Simulation summary

Sr3Ca3Ga4P8 (space group C2)
functional: HSE06
energy of formation: -0.97 eV per atom

FeCo4Ge, thin (100)-oriented layer, about 15 Å thick (on the ordered crystal's own axes), with Ir for the outermost Co
functional: HSE06
net moment: 1.53 μB per atom

(010)-oriented CoGa2 surface (space group Fddd, no. 70), 8.7 Å film
functional: PBEsol
work function: 4.61 eV

BaPdGaGe2 (space group Fmm2, no. 42)
functional: r2SCAN
lattice constant a: 6.459 Å
lattice constant b: 6.454 Å
lattice constant c: 10.49 Å
density: 6.968 g/cm³
mean distance to the nearest neighbour: 2.731 Å
mean distance from Ga to its 5 nearest neighbours: 2.712 Å

PtCuPS2 (space group Cmc21), Au substituting for Pt, 1 in 6
functional: HSE06
calculated gap between filled and empty levels: 0.000 eV

Ti2CrIr (space group P4/mmm, no. 123), neutral antisite Ti on the Ir sublattice (TiIr), 32-atom cell, from the pure elements
functional: MS-PBEl
remark: doubtful: it includes the strain energy of another functional's geometry
defect formation energy: 2.75 eV

WV3Se8 (space group Cm, no. 8)
functional: v2-sregTM
net moment: 0.19 μB per atom

(100)-oriented BaCaPt surface (space group P4/nmm, no. 129), 4.7 Å film
functional: PBEsol
work function: 2.32 eV

Ba2CaYTe4 (space group P2/m, no. 10)
functional: r2SCAN
density of states within about 0.4 eV of the Fermi level: 0.313 states/eV per atom

Z phase (TaCrN), (100) face, 4.5 Å film
functional: PBEsol
remark: doubtful
net moment: 0.37 μB per atom

tantalum (space group Fd-3m, no. 227)
functional: PBEsol
volume: 18.2 Å³ per atom
experiment: Ta (P-421m): volume 18.41 Å³/atom (diffraction)

Gd2Co2B3C (space group P1, no. 1)
functional: PBEsol
net moment: 1.73 μB per atom

Li12Ta3BiO16 (space group R3m, no. 160)
functional: r2SCAN
volume: 9.5 Å³ per atom

NiBi2F8 (space group C2/m, no. 12)
functional: HISS
remark: not the ground state; doubtful
hole mass (harmonic mean over directions): 4.246 m_e

Hf4Ta3MoGe4 (space group Pm, no. 6)
functional: r2SCAN
volume: 17.8 Å³ per atom

(100)-oriented SrCo2GeN surface (space group Cmcm, no. 63), 5.8 Å film
functional: PET-OMat-S (machine-learned potential)
surface energy: 1.26 J/m²